Calculations on scheelite-type PbWO4 with revTPSS yield a lattice parameter a of 5.491 Å and a unit cell dimension c of 12.013 Å. Experiment gives it a = 5.459, c = 12.042 Å (scheelite, single crystal, x-ray diffraction).
With vdW-DF3-opt2, we obtain for BaMnO3 in P63mc a calculated E_g^dir of 1.90 eV.
With RPBE, we obtain for BaFe12O19 in P63/mmc a maximum phonon frequency at Γ with the non-analytical term correction of 590 cm^-1.
Calculations on fluorite-type SrCl2 in Fm-3m with BEEF-vdW (remark: without LO-TO splitting) yield an ω_max(Γ) of 171 cm^-1.
Calculations on perovskite RbMnF3 with PBEsol+U (remark: of the electrons alone, at long wavelengths, on the crystal relaxed again in that) yield a real part of the refractive index of 1.57. Experiment gives it a refractive index of 1.478 (at 589 nm).
Calculations on hcp Co with r2SCAN, Reuss's bound at 300 K yield a bulk modulus of 213 GPa. Experiment gives it a bulk modulus of 183 GPa.
With AM05, we obtain for GdN in Fm-3m a formation energy from the elements of -1.60 eV per atom. In the lab, it shows a formation enthalpy of -331 kJ/mol (rock salt).
Calculations on CuSiO3·H2O in R-3 with vdW-DF-cx yield an average volume per atom of 10.0 Å3/atom. As measured, it has a volume of 9.34 Å³/atom (diffraction).
With HSEsol, we obtain for C15 NbCr2 in Fd-3m a Nb spin moment of 0.01 μ_B and a Cr spin moment of 0.08 μ_B.
Calculations on AuCu3-type LuPt3 with HSE06 yield an average volume per atom of 16.7 Å3/atom. In the lab, it shows a volume of 16.33 Å³/atom (diffraction).
With AM05, we obtain for filled skutterudite CeFe4P12 in Im-3 a bulk modulus of 184 GPa. When it is measured, the bulk modulus is 162 GPa (filled skutterudite, high-pressure X-ray diffraction).
With HSE06 with spin-orbit coupling, we obtain for CsYTe3O8 in R-3 (on the r2SCAN structure) a calculated electronic band gap of 4.62 eV.
Calculations on B1 TiC with PBEsol yield a bulk modulus of 268 GPa. Measurements on it find a bulk modulus of 242.2 GPa (NaCl structure, from elastic constants).
Calculations on cubic Cs2KMnF6 with r2SCAN+U yield a Mn spin moment of 3.31 μ_B.
With r²SCAN, we obtain for scheelite-type CaWO4 (remark: without LO-TO splitting) an ω_max(Γ) of 925 cm^-1. In experiments on it, the highest zone-centre phonon is 912 cm⁻¹ (scheelite, quoted from earlier observation).
Calculations on BiTeI in P3m1 with AM05 (remark: it relaxed far from the starting structure) yield a lattice parameter a of 4.367 Å and a unit cell dimension c of 10.385 Å. In experiments on it, a = 4.31, c = 6.83 Å (CdI2 type (C6)).